Calculated properties

Calculations on In₃PAs₂ in P3m1 (-1.5% biaxial strain in the (0001) plane) with GFN1-xTB (tight binding) yield an average volume per atom of 27.1 Å3/atom.
With optB88-vdW, we obtain for Al3PAs2 in I-4m2 an average volume per atom of 22.6 Å3/atom.
Calculations on AlWCo₆ in P4/mmm with PBE yield a magnetization M of 0.14 μ_B/atom.
Calculations on Ti₄Mo₄C₅ in Cm with LDA (remark: doubtful: it includes the strain energy of another functional's geometry) yield a formation energy per atom of -0.53 eV/atom.
With PBE, we obtain for CTi3O8 in P3m1 a lowest zone-center optical phonon frequency (negative if imaginary) of -159.2 cm^-1, a mean electronic dielectric constant ε∞ of 3.339, a static refractive index n(0) averaged over directions of 1.827 and a Δn (ne − no) of 0.030.
With PBEsol, we obtain for a nanosheet of Al₂SeS (remark: without LO-TO splitting) a highest phonon wavenumber at q = 0 (without LO–TO splitting) of 474 cm^-1.
Calculations on Li₂TiTeO₆ in R3 (on the lattice of Li2ZrTeO6) with LDA yield a calculated electronic band gap of 2.06 eV. In the lab, unstrained Li2TiTeO6 (Pnn2) shows a band gap of 3.67 eV.
With r2SCAN, we obtain for Cd₃PSb in Cmme (remark: doubtful) a DOS within ~0.2 eV of EF of 0.242 states/eV per atom.
Calculations on AuPdIn in P6₃/mmc with PBE (remark: doubtful: it includes the strain energy of another functional's geometry) yield a formation energy per atom of -0.32 eV/atom.
Calculations on a sheet of VSe2 (on the lattice of NbSe2) with PBE yield an electron affinity χ of 5.32 eV.
Calculations on Cs₂PdF₆ in Fm3̄m (-1% uniaxial strain along [111]) with PET-OMAD-S (machine-learned potential) yield an average volume per atom of 20.0 Å3/atom. As measured, unstrained Cs2PdF6 (Fm-3m) has a volume of 20.25 Å³/atom (diffraction).
With PET-OMat-S (machine-learned potential), we obtain for Zr₂TaNbN₄ in P6̄m2 a formation energy per atom of -1.43 eV/atom.
With WC, we obtain for Al3GaS6 in R3 (+2.25% uniaxial strain along [0001], other dimensions held) a calculated electronic band gap of 1.69 eV.
Calculations on a nanosheet of SnBiSbS₄ with HSE06@PBE yield a calculated Eg (direct) of 1.240 eV.
With Stillinger-Weber (force field), we obtain for Cd₄Hg₂SeTe₅ in P3m1 (-2.4% biaxial strain in the (0001) plane) an average volume per atom of 31.9 Å3/atom.
Calculations on TiSiC₂ in P3m1 with PET-OMAD-S (machine-learned potential) yield an isotropic shear modulus μ (Hill approximation) of 79.96 GPa, a Young's modulus E in the Hill approximation of 209.3 GPa, a C11 of 325.1 GPa, a C12 of 111.8 GPa, a C13 of 104.9 GPa and a C33 of 347.8 GPa.
With r2SCAN, we obtain for HfMn₆Ga₆ in P6/mmm (on the lattice of HfMn6Sn6) a magnetization M of 1.57 μ_B/atom.
With LDA, we obtain for Ga₂PAs in Pmn2₁ (+2% biaxial strain in the (001) plane) an average volume per atom of 21.4 Å3/atom.
Calculations on VW₃S₂Se₆ in Pm with r2SCAN+rVV10 (remark: doubtful: it includes the strain energy of another functional's geometry) yield a formation energy per atom of -0.71 eV/atom.
Calculations on Mo₃ReS₈ in P6̄m2 (at 1.5 GPa) with r2SCAN+D3(BJ)-ATM yield an average volume per atom of 17.5 Å3/atom.
Calculations on LiBaLuTeO₆ in F4̄3m with PBE yield an effective mass of electrons of 0.36 m_e.
Calculations on Bi₂O₂Se (bismuth oxyselenide) in I4/mmm (+3.6% biaxial strain in the (110) plane, other dimensions held) with PET-OMAD-S (machine-learned potential) (remark: without LO-TO splitting) yield a highest phonon wavenumber at q = 0 (without LO–TO splitting) of 403 cm^-1.
Calculations on AlB2 in P6/mmm with PBE yield a lowest zone-center optical phonon frequency (negative if imaginary) of 287.5 cm^-1.
Calculations on CuGaI₄ in P2/m with PBE+D3(BJ) yield a lowest zone-center optical phonon frequency (negative if imaginary) of -126.5 cm^-1.